Calculated properties

HSE06 predicts that Sr2LuSbO6 [R-3] has a volume per atom of 13.8 Å³/atom.

r2SCAN+U gives K3CrO4 [I-42m] a volume per atom of 18.2 Å³/atom.

PBE predicts that VBrCl2 [C2/m] has a volume per atom of 29.9 Å³/atom.

r2SCAN gives strontium lutetium oxide [Fd-3m] a volume per atom of 15.8 Å³/atom.

r2SCAN predicts that KPbNbTcO6 [P4mm] has a volume per atom of 12.7 Å³/atom.

r2SCAN+rVV10 predicts that Sr3Ga2F8 [I4/mmm] has a volume per atom of 16.2 Å³/atom.

r2SCAN gives LaRhIrSnGe [P4/nmm] a volume per atom of 20.1 Å³/atom.

r2SCAN predicts that Ba2Bi4O9 [Cm] has a volume per atom of 17.6 Å³/atom.

r2SCAN+rVV10 gives CsBeSbSe3 [Cmc21] a volume per atom of 28.6 Å³/atom.

r2SCANh gives double perovskite Ba2LuSbO6 a volume per atom of 14.5 Å³/atom.

r2SCAN gives Sr2FeSbO6 [C2/m] a volume per atom of 12.5 Å³/atom.

r2SCAN predicts that NpMnB4 [Cmmm] has a volume per atom of 9.8 Å³/atom.

r2SCAN+rVV10 predicts that SrSiN2 [Fd-3m] has a volume per atom of 14.5 Å³/atom. Experiment gives SrSiN2 (P21/c) a volume of 13.71 Å³/atom (150 K, diffraction).

r2SCAN predicts that AgMgAlF6 [P4/nmm] has a volume per atom of 12.2 Å³/atom.

r2SCAN gives Nb4Co5Ni2Ga4 [I-42m] a volume per atom of 13.6 Å³/atom.

r2SCAN gives Ti2Co4GeAs [P4/mmm] a volume per atom of 12.3 Å³/atom.

r2SCAN predicts that ReBeB [Pnma] has a volume per atom of 9.1 Å³/atom.

r2SCAN+rVV10 gives GdZn3P3 [P63/mmc] a volume per atom of 19.3 Å³/atom.

r2SCAN gives ThPdSn [P63mc] a volume per atom of 24.5 Å³/atom.

r2SCAN+rVV10 gives WMoTe4 [P-6m2] a volume per atom of 25.7 Å³/atom.

r2SCAN+rVV10 gives chromium dichloride [Immm] a volume per atom of 24.2 Å³/atom. Experimentally, CrCl2 (Pnnm) has a volume of 23.00 Å³/atom (diffraction).

PBE gives vanadium difluoride [Pa-3] a volume per atom of 11.6 Å³/atom. In experiments on VF2 (P42/mnm), the volume is 12.44 Å³/atom (diffraction).

r2SCAN predicts that BaBePH [P3m1] has a volume per atom of 17.4 Å³/atom.

HSE06 gives Y2ZnS4 [Fd-3m] a volume per atom of 23.7 Å³/atom.